First-principles data

HfZrTi2S8 (space group P422) by GGA-PBEsol (remark: without LO-TO splitting) => top zone-centre optical mode 392 1/cm
antiperovskite Ca3SnO, biaxial ε∥ = +0.75%, (001) plane by MACE-MPA-0+D3(BJ) (machine-learned potential) (remark: without LO-TO splitting) => top zone-centre optical mode 296 1/cm
GeI4 (space group P-43m) by LDA (remark: without LO-TO splitting) => top zone-centre optical mode 236 1/cm
rock-salt HfC (space group Fm-3m) by GGA-PBEsol (remark: without LO-TO splitting) => top zone-centre optical mode 457 1/cm
2H-SiGe by GFN1-xTB (tight binding) (remark: without LO-TO splitting) => top zone-centre optical mode 333 1/cm; vs experimental value: Si0.5Ge0.5 (diamond-type random alloy, Fd-3m): highest zone-centre phonon = 490 cm⁻¹ (film, 300 K, Raman scattering)
Li2SrTa2O7 (space group I4/mmm), biaxial ε∥ = +2.4%, (001) plane by SevenNet-l3i5 (machine-learned potential) (remark: without LO-TO splitting) => top zone-centre optical mode 771 1/cm
zinc-blende InP (space group F-43m), +2.4% uniaxial strain along [001], other dimensions held by Vashishta (force field) (remark: without LO-TO splitting) => top zone-centre optical mode 302 1/cm; vs experimental value: unstrained InP (zinc blende (B3), F-43m): highest zone-centre phonon = 306.9 cm⁻¹ (confocal micro-Raman)
h-BN by r2SCAN+rVV10 (remark: without LO-TO splitting) => top zone-centre optical mode 1368 1/cm; vs experimental value: highest zone-centre phonon = 1370 cm⁻¹ (hexagonal, Lorentz oscillator parameters from literature infrared data)
Ga2TeSe (space group R3m) by MACE-MPA-0+D3(BJ) (machine-learned potential) (remark: without LO-TO splitting) => top zone-centre optical mode 264 1/cm
Lu2O3 (space group P-3m1) by LDA (remark: without LO-TO splitting) => top zone-centre optical mode 565 1/cm; vs experimental value: Lu2O3 (Ia-3): highest zone-centre phonon = 612 cm⁻¹ (Raman)
In4Se3S (space group Pm-3m), ε_[111] = +3%, uniaxial by GGA-PBEsol (remark: without LO-TO splitting) => top zone-centre optical mode 154 1/cm
WNi2Al (space group Fm-3m) by PET-OMAD-S (machine-learned potential) (remark: without LO-TO splitting) => top zone-centre optical mode 303 1/cm
SrCu2O3 (space group Cmmm), at a pressure of 3 GPa by PET-OMat-S (machine-learned potential) (remark: without LO-TO splitting) => top zone-centre optical mode 589 1/cm
CaF2-type CoSi2, ε_[111] = -3%, uniaxial by PW91 (remark: without LO-TO splitting) => top zone-centre optical mode 355 1/cm
Mg2ZnO3 (space group P-3m1), +1% biaxial strain in the (0001) plane by LDA (remark: without LO-TO splitting) => top zone-centre optical mode 623 1/cm
GaScN2 (space group P3m1) by GGA-PBE (remark: without LO-TO splitting) => top zone-centre optical mode 601 1/cm